First-principles data

DFT-PBEsol gives CuTiHf [I4mm, #107] (+3% strain applied along the [100] axis) an atomic volume of 16.6 Å^3/atom.
hybrid DFT (HSE06) predicts that NbVP2 [Pmc21, #26] (lattice parameters set to VWP2 values) has a density of states within about 0.2 eV of the Fermi energy of 0.262 states/eV per atom.
revTPSS predicts that SnPtPd2 [P4/mmm, #123] (remark: doubtful: it includes the strain energy of another functional's geometry) has an excess enthalpy over a mechanical mixture of Pm-3m Pt3Sn and Pm-3m Pd3Sn of -13.61 meV/atom.
hybrid DFT (HSE06) predicts that Ga2PtBa [R-3m, #166] has a density of states within about 0.2 eV of the Fermi energy of 0.640 states/eV per atom and an avg. Fermi velocity v_F of 5.309 10⁵ m/s.
DFT-PBEsol predicts that Mg3Ba3Sb2AsH3 [R3, #146] has an effective mass of electrons of 0.28 mₑ.
In experiments on Bi2O2Se (I4/mmm), the volume is 18.49 Å³/atom (diffraction). PET-OMAD-S (machine-learned potential) gives Bi2O2Se [I4/mmm] an atomic volume of 18.2 Å^3/atom.
Measurements on Cd0.75Hg0.25Te (alloy, F-43m) find an optical gap of 1.03 eV (film, electrodeposited, annealed at 300 C, optical absorption). DFT-PBEsol gives HgCd3Te4 [R3m, #160] (remark: doubtful: the gap is so narrow that the bands may be crossed or inverted) a computed energy band gap of 0.13 eV.
Experimentally, LiInS2 (Pna21) has a volume of 22.43 Å³/atom (diffraction). DFT (LDA) predicts that lithium thioindate [P3m1, #156] has an atomic volume of 19.5 Å^3/atom.